Simulation summary

MoAl5 in P6322 | r2SCAN | formation energy per atom -0.27 eV per atom
Nb3C2I in P-3m1, trigonal, neutral iodine-on-niobium antisite (6-fold site), 24-atom cell, from the pure elements | PBEsol (remark: doubtful) | formation energy E_f 10.23 eV
Ru4Cu3Ag in R-3m | PBE | volume per atom 13.8 Å³ per atom
Fe2CoNi3 in C2, monoclinic | PET-OMat-S (machine-learned potential) (remark: without LO-TO splitting) | top zone-centre optical mode 283 cm-1
BaSr2O3 (10-10) in P-3m1, trigonal, 9.6 Å film | PBE | electron affinity χ 2.09 eV
PdNiGeSi (001) in P2_1, monoclinic, 5.6 Å film | PBEsol | surface energy γ 1.05 J m-2
ordered In0.75Al0.25Sb0.25P0.75 in Pmm2, orthorhombic | PBE | mass density 4.474 g/cm³ | nearest-neighbor distance averaged over all atoms 2.520 Å | lattice constant a 4.266 Å | b 8.454 Å | unit cell dimension c 6.031 Å | average distance d_avg from P to the 4 nearest atoms 2.566 Å
SnSSe in P3m1, trigonal, tellurium substitutional on selenium (site 2 of 3), 1 in 12 | HSE06 | theoretical maximum gap around the Fermi energy 0.846 eV | theoretical HOMO-LUMO energy gap ΔE_HL 0.846 eV [observed: SnSSe (alloy, P-3m1): band gap 1.59 eV (nanostructure, diffuse reflectance)]
IrPt (100) in C2/m, monoclinic, 18.0 Å film | rev-vdW-DF2 | work function 5.87 eV
ordered W0.5Mo0.5S0.5Se1.5 in P3m1, trigonal, neutral missing selenium atom (site 2 of 3), 24-atom cell, from the pure elements | r2SCAN+D3(BJ) | formation energy E_f 3.15 eV
Hf5Zr2N7 in R-3m, rhombohedral | LDA | electronic DOS in a window of about ±0.4 eV centered on the Fermi energy 0.304 states/eV per atom
W2GeSi3 in Amm2, (010) surface, 4.6 Å film | PBE | work function 4.62 eV
CrSnO4 in Cmmm, (100) surface, 6.5 Å film | PBEsol+U | highest spin moment of any atom 2.376 μ_B
cadmium chloride (CdCl2) in R-3m, rhombohedral, sheet, 1 layer | r2SCAN+D3(BJ) | formation energy per atom -1.33 eV per atom
ordered Sr0.5Ca0.5CAs2 in Pmmm, orthorhombic, lanthanum substitutional on strontium, 1 in 4 | PET-OMat-S (machine-learned potential) | energy of substitution -0.47 eV
cobalt carbonate (CoCO3) in R-3c, rhombohedral, indium substitutional on cobalt, 1 in 8 | r2SCAN (remark: not the ground state) | theoretical maximum gap around the Fermi energy 1.144 eV | theoretical HOMO-LUMO energy gap ΔE_HL 0.000 eV
Na2FeCdAs2 (001) in P-4m2, tetragonal, 7.2 Å film | PBEsol | nearest-neighbor distance averaged over all atoms 2.779 Å | slab thickness between the outermost nuclei 4.978 Å | shortest interatomic distance 2.641 Å
ScCu2AlO4 in C2/m, monoclinic | PBEsol | average electron effective mass 0.66 m0
GeSb2S4 in R3m, Sn substituting for Sb (site 1 of 2), 1 in 8 | LAK (remark: doubtful: it includes the strain energy of another functional's geometry) | energy of substitution -0.38 eV
ordered In0.5Ga0.5N (11-20) in P3m1, trigonal, 10.1 Å film | RPBE | VBM depth below vacuum 5.08 eV
Hf2ZrS2Se4 in Cm, monoclinic, sheet, 1 layer | PBE+D3(BJ) | formation energy per atom -1.35 eV per atom
Ti2HfCN2 in Imm2, orthorhombic, neutral missing nitrogen atom (site 1 of 2), 30-atom cell, from the pure elements | r2SCAN (remark: doubtful) | formation energy E_f 3.01 eV
InGa2PAs2 in Cm, monoclinic | r2SCAN | lattice constant a 7.043 Å | b 12.15 Å | unit cell dimension c 4.058 Å
Ga3As2Sb in Cm, monoclinic | PBE+D3(BJ) | theoretical HOMO-LUMO energy gap ΔE_HL 0.000 eV
TiSSe, sheet | LDA | work function 5.72 eV
SnPbTe2 in P4/nmm, tetragonal, neutral lead-on-tellurium antisite (next to 5 Pb and 1 Sn), 32-atom cell | r2SCAN (remark: doubtful: the moment doesn't fit the electron count, so bands are partly filled on this k-mesh) | total magnetic moment per cell 0.815 μ_B | highest spin moment of any atom 0.199 μ_B
SbAsO4, sheet | r2SCAN | lattice constant a 4.856 Å | b 6.980 Å | thickness between the outermost atoms 3.295 Å
NiCu4, (001) film, about 11 Å thick ({311} on the underlying cubic axes), with Al for the outermost Cu | WC | work function 4.44 eV
ordered CuIn0.5Al0.5O2 (10-10) in P-3m1, trigonal, 8.0 Å film | LDA | VBM depth below vacuum 5.28 eV
LiZnPSe4 in I-4, tetragonal | rev-vdW-DF2 | average electron effective mass 1.01 m0
ScTaO4 in I-4m2, (100) surface, 5.9 Å film | PBEsol | electron affinity χ 4.12 eV
In6PAs3Sb2 in P3m1, trigonal, neutral missing indium atom (site 5 of 6), 36-atom cell | PBE+D3(BJ) (remark: doubtful: the moment doesn't fit the electron count, so bands are partly filled on this k-mesh) | theoretical HOMO-LUMO energy gap ΔE_HL 0.000 eV